Computed values

Compound  Symmetry  experimental value  Functional  Result
BaSrSF2  P3m1  -  HSE  energy above the lowest-energy combination of other phases 45 meV atom⁻¹
In2Eu6HCl  No. 225  -  r²SCAN  calculated density 6.63 g/cm³; energy above the lowest-energy combination of other phases 104 meV atom⁻¹; cohesive energy of the solid 2.85 eV atom⁻¹; density of states at the Fermi level 0.52 per eV per atom
AgTlTe  No. 194  -  GGA-PBE  magnetization M 0.00 Bohr magnetons per atom
MnLi4O3  No. 8  -  r²SCAN  atomic volume 9.4 Å3/atom
NiCs2O3  No. 63  -  r²SCAN+rVV10  max. atomic moment 1.78 μB; μ_0M_s 0.00 T; E(lowest non-FM order) − E(FM) -291 meV per magnetic atom
HfP2S6  No. 43  -  r²SCAN+rVV10  calculated density 3.06 g/cm³; energy above the lowest-energy combination of other phases -20 meV atom⁻¹; cohesive energy of the solid 4.36 eV atom⁻¹
MnTeO3 (manganese tellurite)  No. 148  -  r²SCAN+U  magnetization M 0.00 Bohr magnetons per atom
Co2Rb3O5  No. 8  -  r²SCAN+U  calculated density 3.40 g/cm³; energy above the lowest-energy combination of other phases 54 meV atom⁻¹
V3Si5P  No. 5  -  r²SCAN  G 164.1 GPa; Young's modulus E 381 GPa
LuHfSbO6  P-31c  -  r²SCANh  calculated VBM–CBM gap 5.22 eV
RhPdSe2I2  No. 12  -  r²SCAN+rVV10  atomic volume 27.0 Å3/atom
AgTlTe2  No. 115  AgTlTe2 (I-4m2): volume 29.23 Å³/atom (diffraction)  r²SCAN  atomic volume 35.3 Å3/atom